Calculated properties

TiSi11N16 (space group Pm) by HSE => E_hull (compound itself excluded from the hull) 40 meV per atom
Gd6CmO12 (space group R-3) by r²SCAN => mean atomic volume 14.6 Å^3/atom
TeO2 (space group P212121) by r2SCAN+rVV10 => calculated minimum direct band gap 3.40 eV [measured: TeO2 (alpha-TeO2 (paratellurite), P41212): smallest direct gap = 3.79 eV (powder, diffuse reflectance spectroscopy)]
ordered Mg0.75Cd0.25Te (space group P63/mmc) by r2SCAN+rVV10 => total magnetic moment per atom 0.00 μB per atom
BaYCuSe3 (space group Cmcm) by DD-r2SCANH with spin-orbit coupling => calculated electronic band gap 2.03 eV
Sr4Sm4Ga3AlO16 (space group P-1) by r²SCAN => theoretical density 6.68 g cm⁻³, E_hull (compound itself excluded from the hull) 21 meV per atom
CsLa2Y2Te5(0001) surface (space group R-3m) by r2SCAN+rVV10 => surface energy σ 0.43 J m-2
scandium(III) telluride(010) surface (space group C2/m) by the study of adsorption in HSE06 (starting from r2SCAN's structures) => ΔE_ads(CO) at the HSE06 level -0.55 eV